{"formula": "ZnSnP4O12", "sg": "C2/c", "xc": "r²SCAN", "volume per atom [Å³/atom]": 13.6}
{"formula": "indium(I) selenide (In2Se)", "sg": "P-3m1", "xc": "r²SCAN+rVV10", "volume per atom [Å³/atom]": 26.7}
{"formula": "HfTi4N", "sg": "C2/c", "xc": "r²SCAN", "volume per atom [Å³/atom]": 15.8}
{"formula": "Lu4N2S3", "sg": "C2/m", "xc": "r²SCAN", "volume per atom [Å³/atom]": 19.7}
{"formula": "mercury(II) oxide (HgO)", "sg": "I4/mmm", "xc": "HSE", "volume per atom [Å³/atom]": 14.2, "experiment": "HgO (Imm2): volume = 16.13 Å³/atom (diffraction)"}
{"formula": "Ag8Hg8FeSb7Se16", "sg": "P1", "xc": "r²SCAN+rVV10", "volume per atom [Å³/atom]": 25.2}
{"formula": "magnesium aluminate spinel", "xc": "HSE", "volume per atom [Å³/atom]": 9.4, "experiment": "volume = 9.45 Å³/atom (diffraction)"}
{"formula": "Ba3Al2Si2", "sg": "Immm", "xc": "r²SCAN", "volume per atom [Å³/atom]": 31.6, "experiment": "volume = 29.86 Å³/atom (diffraction)"}
{"formula": "4H-tin disulfide", "sg": "P63mc", "xc": "r²SCAN", "volume per atom [Å³/atom]": 24.5}
{"formula": "Sc5Te4Se", "sg": "C2/m", "xc": "r²SCAN", "volume per atom [Å³/atom]": 24.5}
{"formula": "VSe", "sg": "Pnma", "case": "no spin", "xc": "r²SCAN", "volume per atom [Å³/atom]": 15.9, "experiment": "VSe (P63/mmc): volume = 16.59 Å³/atom (diffraction)"}
{"formula": "Sr24Hf5TiO36", "sg": "P-3", "xc": "r²SCAN", "volume per atom [Å³/atom]": 15.5}
{"formula": "ordered Sr0.8Ca0.2O", "sg": "C2/m", "xc": "r²SCAN", "volume per atom [Å³/atom]": 16.5}
{"formula": "Cu8Sn3TaS12", "sg": "P1", "xc": "B3LYP", "volume per atom [Å³/atom]": 21.4}
{"formula": "Hf2AlN MAX phase", "sg": "P63/mmc", "case": "no spin", "xc": "r²SCAN", "volume per atom [Å³/atom]": 15.6}
{"formula": "Rb3InSb2", "sg": "Ibam", "xc": "r²SCAN+rVV10", "volume per atom [Å³/atom]": 42.5}
{"formula": "NbNi4", "sg": "Imma", "xc": "r²SCAN", "volume per atom [Å³/atom]": 11.8}
{"formula": "InSbS3", "sg": "Cmc21", "xc": "r²SCAN+rVV10", "volume per atom [Å³/atom]": 23.8}
{"formula": "TiFeNi6", "sg": "P4/mmm", "xc": "r²SCAN", "volume per atom [Å³/atom]": 11.1}
{"formula": "Na2Sn4O9", "sg": "P-3c1", "xc": "r²SCAN", "volume per atom [Å³/atom]": 12.3}
{"formula": "CaBi2O(BO3)2", "sg": "Pnma", "xc": "HSE", "volume per atom [Å³/atom]": 13.2}
{"formula": "delafossite copper gallium oxide", "xc": "r²SCAN+rVV10", "volume per atom [Å³/atom]": 10.8, "experiment": "volume = 11.32 Å³/atom (diffraction)"}
{"formula": "CdWN2", "sg": "P63mc", "xc": "r²SCAN+rVV10", "volume per atom [Å³/atom]": 11.9}
{"formula": "TiFePd6", "sg": "P4/mmm", "xc": "r²SCAN", "volume per atom [Å³/atom]": 14.6}
{"formula": "Sc2O", "sg": "R-3m", "xc": "r²SCAN+rVV10", "volume per atom [Å³/atom]": 15.4}
{"formula": "ordered ScTe0.5S0.5", "sg": "R-3m", "xc": "r²SCAN+rVV10", "volume per atom [Å³/atom]": 21.1}
{"formula": "LaMg4Cu", "sg": "P-62m", "xc": "r²SCAN", "volume per atom [Å³/atom]": 23.3}
{"formula": "Y4Sb3Se", "sg": "Cmmm", "xc": "r²SCAN", "volume per atom [Å³/atom]": 28.5}
{"formula": "GaSiO3", "sg": "I41/a", "xc": "r²SCAN", "volume per atom [Å³/atom]": 15.8}
{"formula": "Ti4V7WO28", "sg": "R3", "xc": "r²SCAN", "volume per atom [Å³/atom]": 15.9}
{"formula": "HfRh2Sn2", "sg": "Pmmn", "xc": "r²SCAN", "volume per atom [Å³/atom]": 19.4}
{"formula": "V4SiSe4S4", "sg": "F-43m", "case": "no spin", "xc": "r²SCAN+rVV10", "volume per atom [Å³/atom]": 17.6}